We ran HSE06+D3(BJ) on S substituting for Te (site 2 of 2) in InGa2TeSe2 [P3m1] (1 in 8) and found that its calculated max. energy gap near EF is 1.028 eV and its calculated ε(lowest unoccupied) − ε(highest occupied) is 1.028 eV.
When In substituting for Ge (In_Ge) in ZrGeO4 (zirconium orthogermanate) [C2/c, monoclinic] (1-in-4 replacement) is calculated with GGA-PBEsol (remark: doubtful: it relaxed to a cell whose proportions differ from the given one's by over 8%), the calculated max. energy gap near EF is 3.833 eV and the calculated ε(lowest unoccupied) − ε(highest occupied) is 0.000 eV.
When a neutral Te vacancy defect (Vac_Te) (site 5 of 6) in ordered CdS0.125Se0.125Te0.75 [Cm, monoclinic] (32 atoms per supercell) is calculated with r2SCAN0+SOC, the calculated max. energy gap near EF is 1.888 eV and the calculated ε(lowest unoccupied) − ε(highest occupied) is 1.888 eV.
When Nb substituting for Si (Nb_Si) in β-K2SO4-type dibarium silicate (1-in-4 replacement) is calculated with DD-r2SCANH, the calculated max. energy gap near EF is 3.392 eV, the calculated ε(lowest unoccupied) − ε(highest occupied) is 3.063 eV, the total magnetization of the cell is 1 μB and the maximum atom-resolved spin moment is 0.486 μB.
We ran r²SCAN on As substituting for O (As_O) (site 2 of 4) in cesium lithium titanium oxide (Cs2Li2TiO4) [P-1, triclinic] (1-in-16 replacement) and found that its calculated max. energy gap near EF is 2.332 eV and its calculated ε(lowest unoccupied) − ε(highest occupied) is 0.633 eV.
We ran HSE on barium tin titanium oxide (Ba2SnTiO6) [Fm-3m, cubic] and found that its calculated max. energy gap near EF is 4.454 eV and its calculated ε(lowest unoccupied) − ε(highest occupied) is 4.454 eV.
When Cd4Zn3S4Se3 [R3m] is calculated with HISS, the calculated max. energy gap near EF is 2.133 eV and the calculated ε(lowest unoccupied) − ε(highest occupied) is 2.133 eV.
When a neutral Cu interstitial (Cu_i) in Ga2AlBAs4 [Cm, monoclinic] (48 atoms per supercell) is calculated with r2SCAN-L, the calculated max. energy gap near EF is 0.670 eV and the calculated ε(lowest unoccupied) − ε(highest occupied) is 0.000 eV.
We ran PBE0 on a neutral As vacancy defect (Vac_As) (4-fold site) in Al3B3P4As2 [P3m1, trigonal] (48 atoms per supercell) (remark: doubtful: the step to a band edge, which was taken from another method's bands, may not hold here) and found that its calculated max. energy gap near EF is 0.796 eV and its calculated ε(lowest unoccupied) − ε(highest occupied) is 0.796 eV.
When a neutral Al-on-Ga antisite (site 2 of 3) in In3Ga3AlAs7 [P1] (28-atom cell) is calculated with GGA-PBEsol, the calculated max. energy gap near EF is 0.213 eV and the calculated ε(lowest unoccupied) − ε(highest occupied) is 0.213 eV.
When Cr substituting for W (Cr_W) (next to 6 Te) in ordered WS0.5Te1.5 [P-3m1, trigonal] (1-in-12 replacement) is calculated with HSE, the calculated max. energy gap near EF is 0.301 eV and the calculated ε(lowest unoccupied) − ε(highest occupied) is 0.301 eV.
When ordered Mg0.25Cd0.75Te [I-42m, tetragonal] is calculated with HSEsol, the calculated max. energy gap near EF is 1.851 eV and the calculated ε(lowest unoccupied) − ε(highest occupied) is 1.851 eV.
When Zr substituting for In (site 2 of 2) in Zn3In2Se6 [R3] (1 in 6) is calculated with LDA, the calculated max. energy gap near EF is 1.021 eV and the calculated ε(lowest unoccupied) − ε(highest occupied) is 0.000 eV.
When Ga substituting for Hg (Ga_Hg) (site 2 of 2) in Hg2GeSe4 [I-4, tetragonal] (1-in-10 replacement) is calculated with LDA, the calculated max. energy gap near EF is 0.357 eV and the calculated ε(lowest unoccupied) − ε(highest occupied) is 0.000 eV. Experiment gives undoped Hg2GeSe4 (I-4) an optical gap of 1.17 eV (at an unstated temperature, by diffuse reflectance).
When ordered MoS0.5Se1.5 [Pmm2, orthorhombic] is calculated with evGW@r2SCAN, the calculated max. energy gap near EF is 1.209 eV and the calculated ε(lowest unoccupied) − ε(highest occupied) is 1.209 eV.
When As substituting for P in Ag2HPS4 [P1] (1 in 4) is calculated with B3LYP, the calculated max. energy gap near EF is 2.736 eV and the calculated ε(lowest unoccupied) − ε(highest occupied) is 2.736 eV.